crystal, symmetry, system, theory, remark, result, measured
stannous chloride (SnCl2), -, nanosheet, HSE03, -, theoretical smallest direct gap 3.796 eV, -
yttrium orthoaluminate (YAlO3), R-3c, -, WC, doubtful: it includes the strain energy of another functional's geometry, formation energy -3.51 eV per atom, "YAlO3 (perovskite, Pnma): formation enthalpy -1813.4 kJ/mol (298 K)"
ordered Ga0.5Al0.5As, P3m1, -, DFT (PBEsol), -, volume 22.7 Å³ per atom, -
WS2, P63/mmc, +2% biaxial strain in the (0001) plane, PET-OMat-S+D3(BJ) (machine-learned potential), -, "energy relative to the unstrained cell 11.61 meV/atom; mean in-plane stress, positive in tension 5.146 GPa", -
VTaNb4C2N4, Cm, uniaxial [100] strain of +1%, r2SCAN meta-GGA, -, "density of states within about 0.4 eV of the Fermi level 0.474 states/eV per atom; energy relative to the unstrained cell 1.459 meV/atom; uniaxial stress, positive in tension 4.484 GPa", -
ordered Ge0.5Si1.5C3, Cm, -, rSCAN, doubtful: it includes the strain energy of another functional's geometry, formation energy 0.54 eV per atom, -
Al3Ga2P3As2, R3m, biaxially strained by +1.5% in the (0001) plane, DFT (PBE), -, strain normal to the (0001) plane -0.674 %, -
calcium fluoride (CaF2), P42/mnm, -, DFT (PBEsol), -, energy relative to the fluorite structure 63.63 meV/atom, -
TiWTa4C6, C2/m, biaxially strained by +2.4% in the (100) plane, DFT-LDA, -, density of states within about 0.4 eV of the Fermi level 0.348 states/eV per atom, -
Sn4S5Se3, Cm, -1.6% uniaxial strain along [100], DFT (PBEsol), -, volume 24.2 Å³ per atom, -
SnHfS4, P-3m1, "under biaxial strain of +2.4% in the (0001) plane, other dimensions fixed", DFT-LDA, -, theoretical smallest direct gap 1.573 eV, -
CuGaW2O8, P2, "+3% biaxial strain in the (001) plane, other dimensions held", PET-MAD-S 1.6+D3(BJ) (machine-learned potential), -, "energy relative to the unstrained cell 18.18 meV/atom; mean in-plane stress, positive in tension 8.184 GPa", -
rock-salt TaC, Fm-3m, -, MS2, -, volume 11.0 Å³ per atom, volume 11.04 Å³/atom (diffraction)
Pt4S4Te3Se, -, nanosheet, HSE06 hybrid DFT, doubtful, electron affinity 3.69 eV, -
hexagonal lanthanum oxysulfide, P-3m1, biaxially strained by +1.5% in the (0001) plane, MACE-MPA-0 (machine-learned potential), -, lowest optical phonon at the zone centre (negative if imaginary) 84.21 cm⁻¹, -
AlGaIn2O6, Cm, -, B3LYP, -, theoretical smallest direct gap 3.526 eV, -
Li5SbO, F-43m, at the lattice parameters of Li5BiO, DFT (PBEsol), -, mean distance to the nearest neighbour 2.130 Å; mean distance from the Sb site to its 16 nearest neighbours 3.279 Å, -
hexagonal close-packed yttrium, -, biaxially strained by +1.2% in the (0001) plane, MEAM (force field), without LO-TO splitting, highest zone-center phonon 137 cm⁻¹, -
NbWS3Se, C2/m, "+1.5% biaxial strain in the (100) plane, other dimensions held", GFN1-xTB (tight binding), -, "mean in-plane stress, positive in tension 2.402 GPa", -
PbCdTe2, I4/mcm, -, DFT (PBE), -, theoretical band gap 0.21 eV, -
Sn5MgO6, P4mm, -, PBE0@PBE, -, theoretical band gap 1.53 eV, -
Hf2SSe2Te, Cm, +2.4% uniaxial strain along [001], PBE+D3(BJ), -, volume 25.4 Å³ per atom, -
SrNi2AuGa, P4/nmm, -, DFT (PBE), -, lattice constant a 5.847 Å; lattice constant c 5.502 Å, -
ReWO6, P4/mmm, under 3 GPa, DFT (PBEsol), -, volume 13.4 Å³ per atom, -